DFT results

Cs₂AgAlF₆ (cesium silver aluminum fluoride) [#225] / DFT-LDA (remark: doubtful) / hole mass (harmonic mean over directions) 5.895 m_e
delta-TiCu / MACE-MPA-0 (machine-learned potential) / energy of formation -0.05 eV per atom [measured: TiCu (P4/nmm): formation enthalpy -19.2 kJ/mol (powder, high-temperature calorimetry)]
Ta₂CrN₃ (tantalum chromium nitride) [#189] / DFT (PBE) / net moment 0.26 μB per atom
SrCr2Ge2O8 [P-3] / PBE+U / largest spin moment on one atom 2.870 μB
HfTi₂Ni₂Si₃ (hafnium titanium nickel silicide) [#6] / DFT (PBEsol) / energy of formation -0.52 eV per atom
ordered InP₀.₂₅As₀.₅Sb₀.₂₅ [#160], under biaxial strain of +2% in the (0001) plane / DFT (PBEsol) / calculated band gap 0.00 eV
Ca₂RuNbO₆ (calcium ruthenium niobium oxide) [#123], pressurized to 1.5 GPa / optB88-vdW / net moment 0.03 μB per atom
ordered GeS₀.₂₅Se₀.₅Te₀.₂₅ [#6] / DFT-LDA (remark: doubtful) / mean electron mass 0.24 electron masses
alpha-lithium aluminate [#166] / rigid-ion Morse (force field) / volume 7.9 Å³ per atom [measured: LiAlO2 (P41212): volume 10.52 Å³/atom (diffraction)]
TaRuCoPt [P4mm] / DFT-LDA (remark: doubtful) / net moment 0.00 μB per atom
PdNiGeSi [#26], -2.4% strain applied along the [100] axis / DFT-LDA / lattice constant a 3.334 Å / lattice constant b 5.970 Å / lattice constant c 5.428 Å / density 8.172 g/cm³ / mean distance to the nearest neighbour 2.334 Å / shortest distance from Si to its first shell of neighbours 2.314 Å
ZrPtS₄ (zirconium platinum sulfide) [#10], under biaxial strain of +0.8% in the (100) plane / PBE+D3(BJ) / longest distance from Zr to its first shell of neighbours 2.561 Å / strain normal to the (100) plane -0.678 %
Ru₂Ir₃Si₁₀ (ruthenium iridium silicide) [#139] / DFT (PBE) / density of states within about 0.4 eV of the Fermi level 0.482 states/eV per atom
B₂NP [#187] / rev-vdW-DF2 / lowest optical phonon at the zone centre (negative if imaginary) -206.4 cm⁻¹
ordered In₀.₅Ga₀.₅Te [#187] / PBE+D3(BJ) / shear modulus (Hill average) 15.16 GPa / Young's modulus (Hill average) 37.85 GPa / elastic constant C11 60.05 GPa / elastic constant C12 18.12 GPa / elastic constant C13 11.88 GPa
ordered Hf₀.₅Ti₀.₅O₂ [#7] / DFT (PBEsol) (remark: doubtful) / mean electron mass 2.90 electron masses
w-boron nitride / PBE+D3(BJ) (remark: without LO-TO splitting) / top optical phonon 1121 cm⁻¹ [measured: BN (hexagonal, AA' stacking, P63/mmc): highest zone-centre phonon 1366 cm⁻¹ (Raman spectroscopy)]
Pb₂ZrSnO₆ (lead zirconium tin oxide) [#25] / SevenNet-0 (machine-learned potential) (remark: without LO-TO splitting) / top optical phonon 721 cm⁻¹
Na₂CrGe₃O₉ [#1] / PBE+U / volume 13.1 Å³ per atom
TaReS₂Se₂ [#156] / DFT-LDA (remark: doubtful: it includes the strain energy of another functional's geometry) / energy of formation -0.69 eV per atom
ordered PbZr₀.₅Ti₀.₅O₃ [#25], under biaxial strain of -2.25% in the (100) plane / DFT (PBE) (remark: doubtful) / mean electron mass 0.31 electron masses
ordered Si₀.₅Ge₀.₅ [#8] / GFN1-xTB (tight binding) / volume 23.1 Å³ per atom
lead fluoride [#92] / HSE06@PBE / calculated band gap 5.43 eV [measured: PbF2 (cubic, Fm-3m): band gap 5.0 eV]
NbW₃S₇Se [#156], +2% strain applied along the [11̄00] axis / GFN1-xTB (tight binding) / volume 17.4 Å³ per atom